First-principles data

- monoclinic Zn4STe3 (C2/m): r²SCAN average Zn-site bond length (6 nearest neighbors) 2.811 angstrom
- Zr2HfN3 (Immm): HSE formation energy per atom -1.8 eV per atom
- β-ZrSi, ε_[010] = +1.2%, uniaxial: HSE density of electronic states g(E) within roughly 0.2 eV on either side of the Fermi level 0.215 states/eV per atom, average vF 5.970 10⁵ m/s, strain energy 2.541 meV per atom, σ_uniaxial (tensile > 0) 3.831 GPa
- YAgSe2 (P2/m): GGA-PBEsol conduction-band effective mass 0.42 m_e
- trigonal CoPdCu2In (P3m1), at the lattice parameters of CoPdAu2In: r²SCAN avg. NN distance rNN 2.621 angstrom, average Cu-site bond length (11 nearest neighbors) 2.821 angstrom
- rhombohedral MnFe2Ni (R-3m): optB88-vdW calculated band gap 0.0 eV
- trigonal InGa5As6 (P3m1): GGA-PBEsol formation energy per atom -0.3 eV per atom
- rhombohedral Na2SrPbI6 (R3): MVS conduction-band effective mass 1.41 m_e
- tetragonal Cd2SnSe4 (I-42m): TASK harmonic average of the effective mass of holes over crystal directions 0.511 m_e
- orthorhombic GaAl2N3 (Cmc21): HISS calculated band gap 5.7 eV [observed: GaAl2N3 (alloy, P63mc): band gap = 4.87 eV (film, optical transmittance and reflectance)]
- tetragonal FeMn4 (I4/m), at the lattice parameters of FeNi4: PBEsol+DMFT largest screened d-shell local moment in the paramagnetic phase 0.719 μB, largest instantaneous d-shell magnetic moment 2.160 μB, effective mass enhancement 1.885
- tetragonal SiSe2 (I-42d), +3.6% (001) biaxial strain: r²SCAN calculated lowest direct band-gap energy E_dir 3.005 eV
- θ-Al2O3 (C2/m), under 4.5 GPa: HSE calculated band gap 6.8 eV [observed: Al2O3 (θ, C2/m) at ambient pressure: band gap = 7.4 eV]
- Hf4N3O (Cmmm): LDA formation energy per atom -2.3 eV per atom
- Hf3MoCN3 (Amm2): HSE formation energy per atom -1.3 eV per atom
- tetragonal GeSi3 (I-42d): LDA (remark: without LO-TO splitting) ω_max(Γ) 503 cm-1 [observed: Si0.75Ge0.25 (diamond-type random alloy, Fd-3m): highest zone-centre phonon = 502 cm⁻¹ (film, 300 K, Raman scattering)]